compound, symmetry, case, functional, remark, result, measured
orthorhombic W2Ni3Co3, #38, in the unit cell of W2Rh3Co3, PBEsol, -, net moment 0.04 μB per atom, -
monoclinic Ni3CoB4, #6, -, WC, -, density of states within about 0.2 eV of the Fermi level 0.535 states/eV per atom, -
löllingite-type RuAs2, -, -, PBE, -, energy of formation -0.37 eV per atom, -
monoclinic ordered PtS0.75Se0.75Te0.5, #6, -1.6% uniaxial deformation along [010], PBEsol, -, "density of states within about 0.4 eV of the Fermi level 0.243 states/eV per atom; energy relative to the unstrained cell 2.008 meV/atom; uniaxial stress, positive in tension -1.923 GPa", -
HfS2, -, atomically thin sheet, HSE06, -, electron affinity 4.87 eV, -
orthorhombic NbSn2, #70, +0.5% uniaxial deformation along [010], r²SCAN, -, calculated band gap 0.00 eV, "unstrained NbSn2 (Fddd): band gap 0 eV (a metal, no gap)"
A-type Y2O3, #164, -, PET-OMat-S (machine-learned potential), -, shear modulus (Hill average) 40.52 GPa; Young's modulus (Hill average) 111.0 GPa; elastic constant C11 242.3 GPa; elastic constant C12 138.9 GPa; elastic constant C13 98.11 GPa; elastic constant C33 163.4 GPa, "Y2O3 (Ia-3): shear modulus 67 GPa, Young's modulus 173 GPa (polycrystal, 293 K)"
In2GaAlO6, Cm, +2.25% shear strain between [100] and [010], optB88-vdW, doubtful: the differences between the cells may be largely numerical noise or rounding, mean electron mass 0.25 electron masses, -
trigonal ordered Hg0.25Zn0.75Se0.5Te0.5, #156, -3% (0001) biaxial strain, Stillinger-Weber (force field), -, "energy relative to the unstrained cell 19.52 meV/atom; mean in-plane stress, positive in tension -4.212 GPa", -
Pb4S2SeTe, I-4m2, -, PBE, doubtful: the gap is so narrow that the bands may be inverted, hole mass (harmonic mean over directions) 0.126 m_e, -
rhombohedral B13Si2, #166, -, PBE, -, elastic constant C33 292.5 GPa; elastic constant C44 89.57 GPa; Poisson's ratio (Hill average) 0.201; longitudinal speed of sound in a polycrystal 11.24 km/s; transverse speed of sound in a polycrystal 6.871 km/s; elastic Debye temperature 1084 K, -
monoclinic ordered Sc0.25Al0.75N, #6, -, PBEsol, -, density 3.336 g/cm³; mean distance to the nearest neighbour 1.906 Å; lattice constant a 5.031 Å; lattice constant b 3.205 Å; lattice constant c 5.616 Å; β of the conventional cell 90.32 °, -
tetragonal ordered RbIn0.5Al0.5Se2, #121, -, PBEsol, -, elastic constant C13 8.83 GPa; elastic constant C33 77.95 GPa; elastic constant C44 10.77 GPa, -
Li2ZrTeO6, R3, -0.8% biaxial strain in the (0001) plane, LDA+SOC, -, calculated band gap 3.19 eV, unstrained Li2ZrTeO6 (R3): band gap 4.06 eV
tetragonal Mo5B2Si, #140, -, PBEsol, -, volume 12.4 Å³ per atom, volume 12.47 Å³/atom (diffraction)
TaGe2, P6222, +2.25% biaxial strain in the (0001) plane, PBE, -, density of states within about 0.2 eV of the Fermi level 0.361 states/eV per atom, -
tetragonal ReMoO6, #123, -2% (001) biaxial strain, LDA, doubtful, shortest distance from Re to its first shell of neighbours 1.816 Å, -
orthorhombic ordered PdGe0.5Si0.5, #26, -, PET-OMat-S (machine-learned potential), -, volume 15.9 Å³ per atom, -
trigonal ordered Mg2Sn0.5Si0.5O4, #156, -, PBEsol, -, mean electron mass 0.41 electron masses, -
hexagonal Mo3ReS8, #187, +1.6% (0001) biaxial strain, PBE+D3(BJ), -, strain normal to the (0001) plane -0.693 %, -
Sn2CGe, P-4m2, at 4 GPa, PBE+D3(BJ)+SOC, -, volume 21.0 Å³ per atom, -
HfSSe, -, "atomically thin sheet, strained +2.4% along both in-plane axes", PBEsol, -, calculated band gap 0.79 eV, -
tetragonal Co2NiZn, #123, -, PBEsol, -, density 9.149 g/cm³; mean distance to the nearest neighbour 2.453 Å; lattice constant a 2.482 Å; lattice constant c 7.129 Å; mean distance from the Co site to its 14 nearest neighbours 2.632 Å, -
SiC, Pmma, -, GFN1-xTB (tight binding), doubtful: it relaxed to a cell whose proportions differ from the given one's by over 8%, volume 11.5 Å³ per atom, SiC (R3m): volume 10.36 Å³/atom (diffraction)
monoclinic ordered GeS0.25Se0.75, #6, -, rSCAN, -, hole mass (harmonic mean over directions) 0.496 m_e, -
BaCaTi2O6, Fm-3m, +2% biaxial strain in the (110) plane, rigid-ion Morse (force field), -, "energy relative to the unstrained cell 10.26 meV/atom; mean in-plane stress, positive in tension 6.558 GPa", -
L12 Ni3Fe, #221, -, SCAN, -, density of states within about 0.2 eV of the Fermi level 0.577 states/eV per atom; spin polarisation near the Fermi level -55.19 %; largest spin moment on one atom 3.160 μB, "ordered moment 3 μB (for Fe, ordered alloy, approximate value, neutron scattering)"
CdHgV4O8, F-43m, -, SevenNet-l3i5 (machine-learned potential), not the ground state; without LO-TO splitting, top optical phonon 634 cm⁻¹, -
rhombohedral PtAgCu3, #160, -, LDA, -, volume 13.0 Å³ per atom, -
orthorhombic ScNbO4, #65, "[001], [100] shear strain component = +4.5%", r²SCAN, -, mean electron mass 0.87 electron masses, -
rhombohedral ordered Sn0.125Ge0.75Si0.125, #160, -1% (11-20) biaxial strain, WC, -, volume 24.2 Å³ per atom, -
Pb2SnGeF8, P4mm, -, r²SCAN+rVV10, -, hole mass (harmonic mean over directions) 2.992 m_e, -